DFT results

According to r2SCAN+rVV10, Ra5Sb4Te3 in R-3m has a net moment of 0.00 μB/atom.
At the r2SCAN+rVV10 level, rhombohedral Na₂H₃IO₆ in R3, #146 shows a bulk modulus of 48 GPa.
According to r2SCAN meta-GGA, Ca2As2O7 in P-1 has a depth of the self-trapped hole's level of 2.48 eV, a hole self-trapping energy of 1.04 eV and a depth of the level of a hole self-trapped on O of 2.48 eV.
According to r2SCAN meta-GGA, a neutral vacant Mg site in cubic MgO₂ in Pa3̄, #205 (Mg-rich) has a defect formation energy of 8.81 eV.
At the DD-r2SCANH with spin-orbit coupling level, monoclinic ordered Ba₀.₅Sr₀.₅O₂ in C2/m, #12 shows an excess of the least direct gap over the band gap by DD-r2SCANH of 0.00 eV.
According to r2SCAN+D4, GeSeS in Pc has a volume of 26.5 Å³/atom.
At the HSE06 hybrid DFT level, orthorhombic RuY₃O₇ in C222₁, #20 shows a calculated band gap of 2.33 eV.
At the r2SCAN meta-GGA level, orthorhombic SnCrF₇ in Imma, #74 shows a bulk modulus of 32 GPa.
According to r2SCAN meta-GGA, the (110) surface plane of tetragonal Au₄Ca₂K in I4/mmm, #139 has a surface energy of 0.50 J/m2.
According to r2SCAN, over all directions, triclinic ordered SrNdGa₀.₇₅Al₀.₂₅O₄ in P1, #1 has a mean electron mass of 0.65 m_e.
At the r2SCAN meta-GGA level, a neutral vacant Ga site in triclinic Al₁₃Ga₈Mg₂Sr₈Li₈SiN₃₁ in P1, #1 (Ga-rich) shows a defect formation energy of 1.15 eV.
According to a Pourbaix diagram (r2SCAN, with tabulated energies of ions and oxides), Ba3(O2)4 in P21/m (pH: 7) has a driving force to decompose in water at pH 7 and 1.23 V of 0.55 eV per atom, a share of its atoms other than O and H that dissolve or leave as gas at pH 7 and 1.23 V of 100 % and a volume of the solids with oxygen that it turns into at pH 7 and 1.23 V, over its own of 0.0.